DFT results

PET-OMAD-S (machine-learned potential) predicts that NbMo2 (I4/mmm, tetragonal) has an elastic stiffness c44 of 64.39 GPa, a Poisson's ratio (Voigt–Reuss–Hill average) of 0.342, a longitudinal wave speed cL in a polycrystal of 5.779 km/s, a shear sound speed (polycrystalline) of 2.834 km/s and a Debye temperature (elastic) of 376.2 K.
DFT-LDA gives ZrIn8 (I4/mmm, tetragonal) a volume of 23.2 Å³/atom.
GLLB-SC predicts that In2AlP3 (P3m1) has an electron effective mass of 0.13 mₑ.
WC predicts that NaHg2 (Fd-3m) has a calculated band gap of 0.00 eV. In experiments on NaHg2 (hexagonal, P6/mmm), the band gap is 0 eV (a metal, no gap).
HSE06 hybrid DFT gives a free-standing 2D crystal of Sn2SiS6 a calculated band gap of 2.14 eV.
MACE-MPA-0 (machine-learned potential) gives BeSe (P63/mmc) an E − EZB of 489.4 meV per atom.
DFT (PBE) gives a sheet of FeCl2 a WF of 5.43 eV.
revPBE+D3(BJ) predicts that In3AlGa2N6 (P31m, trigonal) has an orientationally averaged effective hole mass (harmonic average) of 0.290 mₑ.
DFT (PBE) gives wurtzite CdO (P63mc, hexagonal) a bulk elastic modulus of 92 GPa. In the lab, CdO (Fm-3m) shows a bulk modulus of 147 GPa (powder, high-pressure X-ray diffraction).
DFT (PBE) predicts that WMoSe4 (P21/m, monoclinic) (remark: doubtful: it includes the strain energy of another functional's geometry) has an E_f of -0.48 eV atom⁻¹.
DFT (PBEsol) gives CoAgAl2 (P4/mmm, tetragonal) a net magnetic moment μ of 0.13 μ_B/atom.
DFT (PBEsol) predicts that a free-standing 2D crystal of W2SSe3 (remark: doubtful) has an electron effective mass of 0.44 mₑ.
DFT (PBE) gives tetragonal BaTiO3 (remark: without LO-TO splitting) a highest optical phonon frequency at Γ of 574 cm^-1. Experiment gives it a highest zone-centre phonon of 519 cm⁻¹ (polycrystal, Raman).
DFT (PBEsol) predicts that Si2As3PO14 (P1, triclinic) has a maximum distance from Si to its first-shell neighbors of 1.823 Å.
r²SCAN+rVV10 predicts that Ta2O5 (Cmmm, orthorhombic) has a calculated minimum direct band gap of 3.243 eV. Measurements on Ta2O5 (Amm2) find a band gap of 4.0 eV (powder, diffuse reflectance).
HSE06@PBE gives RbHg2BO3F2 (R32, rhombohedral) a calculated minimum direct band gap of 3.238 eV.
revPBE gives SnGeCO (R3m, rhombohedral) (remark: doubtful: it includes the strain energy of another functional's geometry) an E_f of 0.11 eV atom⁻¹.
EAM (force field) predicts that Au2Pb (Fd-3m) (-1% biaxial strain in the (001) plane) (remark: without LO-TO splitting) has a highest optical phonon frequency at Γ of 130 cm^-1.
LAK gives ScAuGa (P63mc, hexagonal) (remark: doubtful: it includes the strain energy of another functional's geometry) an E_f of -0.71 eV atom⁻¹.
LAK gives Sc2GaY2N5 (I4/mmm, tetragonal) (+1% uniaxial strain along [100], other dimensions held) a strain energy of 1.325 meV per atom and a uniaxial stress (tension positive) of 3.281 GPa.
TPSS predicts that TiNbMoN3 (Imm2) has a density of states within about 0.2 eV of the Fermi energy of 0.492 states/eV per atom.
DFT (PBEsol) predicts that CdZnSSe (P3m1) (+2.4% uniaxial strain along [0001]) has a volume of 23.6 Å³/atom.
DFT (PBEsol) predicts that GaAlNP (Pmm2, orthorhombic) (+1.5% uniaxial strain along [100]) has a maximum distance from Al to its first-shell neighbors of 1.972 Å and a mean strain normal to the load axis of -0.452 %.
CHGNet 0.3.0 (machine-learned potential) gives W3O8 (Cmmm, orthorhombic) (+1.5% biaxial strain in the (001) plane) a volume of 12.5 Å³/atom.
HSE06 hybrid DFT gives ZrTiO4 (Cmmm, orthorhombic) (+0.75% uniaxial strain along [001]) a calculated band gap of 3.58 eV. In experiments on unstrained ZrTiO4 (alloy, Pbcn), the band gap is 3.65 eV (diffuse reflectance at room temperature).
DFT (PBE) gives Li2TaAsO6 (R3, rhombohedral) (-1.2% biaxial strain in the (0001) plane) an a-axis lattice constant of 4.997 Å, a lattice parameter c of 13.41 Å, a theoretical density of 6.285 g/cm³, a mean nearest-neighbour distance of 1.886 Å, a minimum first-shell distance around Ta of 1.945 Å and a maximum distance from Ta to its first-shell neighbors of 2.037 Å.
PBE+U predicts that NaFe11O17 (Cm, monoclinic) has a volume of 12.9 Å³/atom.
vdW-DF-cx gives Al5PAs4 (R3m) an electron effective mass of 0.32 mₑ.
PET-OMat-S+D3(BJ) (machine-learned potential) predicts that YAgSTe (Pmm2, orthorhombic) (-1% biaxial strain in the (001) plane) has a strain energy of 1.351 meV per atom and an average in-plane stress (tensile positive) of -0.879 GPa.
PBE+D3(BJ) gives In8TeSSe6 (R3m, rhombohedral) (-3% biaxial strain in the (0001) plane) a calculated band gap of 0.86 eV.
HSE06@PBE predicts that BaCaHf2O6 (P4/mmm, tetragonal) has a calculated band gap of 5.46 eV.
SevenNet-0 (machine-learned potential) predicts that Hf3SiO8 (Cmmm) (Pmmm order) has a relative energy E_rel (reference: Immm ordering) of -6.390 meV per atom.